Compound	Symmetry	System	measured	Method	Remark	Result
MgSiN2	P3m1, trigonal	-	MgSiN2 (Pna21): smallest direct gap 6.35 eV (film, optical transmittance)	GW (G0W0 from LDA)	-	computed minimum direct energy gap 2.881 eV
B4PAs2Sb	R3m	-	-	DFT (PBEsol)	-	average volume per atom 14 Å³ per atom
AuLi7O4	R-3m, rhombohedral	-	-	PBE0@PBE	-	computed minimum direct energy gap 4.979 eV
MnCoNi	P3m1	-1.5% biaxial strain in the (0001) plane	-	MEAM (force field)	-	energy difference ΔE with respect to the unstrained lattice 5.485 meV/atom; average in-plane normal stress (+ tensile, − compressive) -5.267 GPa
MgZn2O3	Cm, monoclinic	-	-	vdW-DF-C09	-	enthalpy of formation -2.0 eV/atom
CdHgSeTe	P3m1, trigonal	-	-	MACE-MPA-0+D3(BJ) (machine-learned potential)	-	Hill shear modulus 11.79 GPa; Hill Young's modulus EH 32.25 GPa; C11 59.57 GPa; C12 38.16 GPa; C13 26.60 GPa; C33 64.11 GPa
LuScO3	P3m1, trigonal	-	-	DFT (PBEsol)	-	electron effective mass m* 0.98 m_e
AlB5P6	Amm2, orthorhombic	-	-	PBE+D2	-	computed band gap 0.0 eV
La2ScGaO6	P4/mmm	-	-	DFT (PBE)	-	average volume per atom 13 Å³ per atom
SnGe5N8	F-43m	-0.8% uniaxial strain along [001]	-	DFT (PBE)	doubtful	hole effective mass (harmonic mean over directions) 0.953 m_e
Hg2SeTe	R-3m	on the lattice of Pb2SeTe	-	DFT-LDA	-	D(E) averaged from about 0.2 eV below to about 0.2 eV above EF 0.686 states/eV per atom; Fermi velocity averaged over the Fermi surface 4.500 10⁵ m/s
Sn4S2SeTe	Pm	-	-	rev-vdW-DF2	-	density ρ 5.647 g/cc; avg. NN distance rNN 2.743 angstrom; cell parameter a 4.564 angstrom; cell length b 4.167 angstrom; cell length c 11.53 angstrom; β (conventional cell) 90.22 degrees